DFT results

Task: estimate the r2SCAN meta-GGA result for BaO3 [No. 113].
Answer: mean atomic volume 14.6 A^3/atom

Task: estimate the r2SCAN meta-GGA result for Sr2P6O17 [No. 4].
Answer: mean atomic volume 13.3 A^3/atom
As measured, Sr2P6O17 (P21) has a volume of 12.90 Å³/atom (diffraction).

Q: What does r2SCAN meta-GGA give for PdGe2 [Pnnm]?
A: The mean atomic volume is 17.6 A^3/atom.

Q: What does r2SCAN+rVV10 give for HfGeTe3 [No. 62]?
A: The mean atomic volume is 31.6 A^3/atom.

Q: What does r2SCAN+rVV10 give for Cu2BeGeTe4 [No. 121]?
A: The mean atomic volume is 25.3 A^3/atom.

Q: What does r2SCANh give for MgTe2O5 [No. 60]?
A: The mean atomic volume is 14.5 A^3/atom.
As measured, it has a volume of 14.44 Å³/atom (295 K, diffraction).

Task: estimate the HSE06 hybrid DFT result for Au2InGaO4 [No. 164].
Answer: mean atomic volume 13.4 A^3/atom

Q: What does r2SCAN meta-GGA give for GaAsO4 [No. 14]?
A: The mean atomic volume is 9.5 A^3/atom.
Experimentally, GaAsO4 (P3121) has a volume of 13.63 Å³/atom (293 K, diffraction).

Q: What does r2SCAN meta-GGA give for SrLaNiRuO6 [No. 7]?
A: The mean atomic volume is 12.1 A^3/atom.

Q: What does rev-vdW-DF2 give for La4ZnTe3 [No. 65]?
A: The mean atomic volume is 32.7 A^3/atom.

Task: estimate the r2SCAN0 result for ScNb2O6 [No. 14].
Answer: mean atomic volume 11.8 A^3/atom

Q: What does r2SCAN meta-GGA give for Ca3Al3NbSi2O14 [P321]?
A: The mean atomic volume is 11.9 A^3/atom.

Task: estimate the r2SCAN meta-GGA result for LaAgF4 [P-6].
Answer: mean atomic volume 14.6 A^3/atom

Q: What does r2SCAN+rVV10 give for La2AuP2O [No. 12]?
A: The mean atomic volume is 20.9 A^3/atom.

Q: What does r2SCAN meta-GGA give for Ga4Cr2O9 [P-3c1]?
A: The mean atomic volume is 9.7 A^3/atom.

Task: estimate the r2SCAN meta-GGA result for Lu2AsTe [R-3m].
Answer: mean atomic volume 25.1 A^3/atom